DFT results

According to LDA, the (010) surface of FeNiB2 (space group P21/m) (4.5 Å film) (remark: doubtful: the k-mesh, or the interpolation on it, may be too coarse) has a work function of 5.4 eV.

When Ni (Fm-3m) is measured, the mean surface energy is 2.28 J/m². According to PBEsol, the (111) surface of Ni (space group Fm-3m) (16.2 Å film) (remark: doubtful: it includes the strain energy of another functional's geometry) has a surface energy of 2.3 J/m².

At the r2SCAN level, an arsenic atom occupying a silicon lattice site (As_Si) in Ta6GeSi (space group Pm-3) (on 1 of 4 sublattice sites) shows a substitution energy of 0.3 eV.

At the LDA level, Al2AsSb (space group R3m) (+1.5% in-plane biaxial strain, (0001)-oriented (pseudocubic {111})) shows a calculated widest gap near the Fermi level of 0.353 eV and a calculated gap between filled and empty levels of 0.353 eV.

At the PBE level, gaspéite (nickel carbonate) (remark: not the ground state; doubtful) shows a calculated gap between filled and empty levels of 0.968 eV.

At the EAM (force field) level, FeCoNi (space group P3m1) shows a volume of 11 Å³ per atom.

At the PBEsol level, a neutral Rh-on-Cd antisite in RhCd2 (space group P4/mmm) (under -0.8% of biaxial strain in the (001) plane, 24-atom cell) shows a density of states within about 0.4 eV of the Fermi level of 0.510 states/eV per atom.

Experiment gives SnSe2 (P-3m1) an electron affinity of 5.18 eV (n-type). According to PBE+D3(BJ), an atomically thin sheet of 4H-tin diselenide (space group P63mc) (N = 2 layers) has an electron affinity of 5.3 eV.

At the HSE06 level, an atomically thin sheet of titanium trisulfide (space group P21/m) (N = 2 layers) (remark: doubtful: the run may have ended in a false, metastable or unconverged electronic or spin state) shows an ionization potential of 5.8 eV.

Experiment gives undoped CsAuBr3 (I4/mmm) a band gap of 1.6 eV (optical measurement). According to r2SCAN, a tellurium atom occupying a bromine lattice site (Te_Br) (5-fold site) in mixed-valence perovskite CsAuBr3 (on 1 of 18 sublattice sites) has a calculated widest gap near the Fermi level of 1.071 eV and a calculated gap between filled and empty levels of 0.000 eV.

At the PBE level, the (11-20) surface of CsK3Cl4 (space group R-3m) (9.2 Å film) shows an electron affinity of 1.4 eV.

According to r2SCAN, Be2YNbSi2 (space group P-3m1) ((0001) biaxial strain ε∥ = +2%, ordered-cell indexing) has a density of states within about 0.4 eV of the Fermi level of 0.243 states/eV per atom.

At the HSE06 level, an atomically thin sheet of tetradymite-type Sb2SeTe2 (N = 3 layers) shows an electron affinity of 4.3 eV.

According to LDA, an atomically thin sheet of PtSeTe (space group P3m1) (1-layer) (remark: doubtful) has an electron affinity of 4.0 eV.

According to PBEsol, GaAl3O6 (space group R3) has a static dielectric constant of 11.

According to MS2, AlInGaB3N3P3 (space group P3) (remark: doubtful: it includes the strain energy of another functional's geometry) has a formation energy of -0.5 eV per atom.

According to r2SCAN, a nickel atom occupying a palladium lattice site (Ni_Pd) in FePdSi4 (space group R-3m) (on 1 of 4 sublattice sites) has a density of states within about 0.4 eV of the Fermi level of 0.415 states/eV per atom.

At the PBE level, TaW2MoN4 (space group P3m1) shows a density of states within about 0.4 eV of the Fermi level of 0.659 states/eV per atom.

At the LDA level, BaSrCuO2Br (space group R3m) shows a volume of 23 Å³ per atom.

According to PBEsol, a neutral interstitial lithium atom (Li_i) in BiInH6 (space group P4/mmm) (32 atoms per supercell, pure elements as reference) has a formation energy of -1.0 eV.

At the PBEsol level, the (100) surface of HfZrO4 (space group Cmmm) (3.4 Å film) shows a surface energy of 2.1 J/m².

In experiments on BN (hexagonal (h-BN), P63/mmc), the smallest direct gap is 6.4 eV (film, 300 K, photocurrent spectroscopy). At the PBE level, boron nitride (space group P-6m2) shows a calculated smallest direct gap of 4.424 eV.

According to WC, CsCl-type LiAg (space group Pm-3m) (remark: doubtful: it includes the strain energy of another functional's geometry) has an energy of mixing from Li and Ag in the Im-3m structure of -216.2 meV/atom.

According to r2SCAN, Mg2Cd2Zn3HgTe8 (space group Cm) has a volume of 32 Å³ per atom.

According to SevenNet-l3i5 (machine-learned potential), ScAlN2 (space group Pmm2) has a formation energy of -1.5 eV per atom.

According to WC, a (001) slab of rutile magnesium fluoride (7.7 Å thin film) has an ionization potential of 7.8 eV.

According to r2SCAN, a (100) slab of tetragonal zirconia (3.6 Å thin film) has an ionization potential of 6.4 eV.

According to PW91, Mn substituting for Cd in wurtzite CdTe (space group P63mc) (under +1.6% of biaxial strain in the (0001) plane, 25% Mn) has a net spin moment of the cell of 5 μB and a largest spin moment on one atom of 4.512 μB.

According to PBE, As substituting for C (next to 1 Si) in ZrSiC2 (space group R3m) (under +3.6% of biaxial strain in the (0001) plane (on the ordered crystal's own axes), 1 in 14) (remark: doubtful: it includes the strain energy of another functional's geometry) has a substitution energy of 1.7 eV.

At the PET-OMat-S+D3(BJ) (machine-learned potential) level, γ-Ge3N4 (space group Fd-3m) shows a volume of 10 Å³ per atom.

At the PBEsol level, Ga2Al2AsSb3 (space group R3m) shows a calculated widest gap near the Fermi level of 0.278 eV and a calculated gap between filled and empty levels of 0.278 eV.

According to r2SCAN, Ta3TiC4 (space group Cmmm) has a lattice constant a of 6.273 Å, a lattice constant b of 8.880 Å and a lattice constant c of 3.138 Å.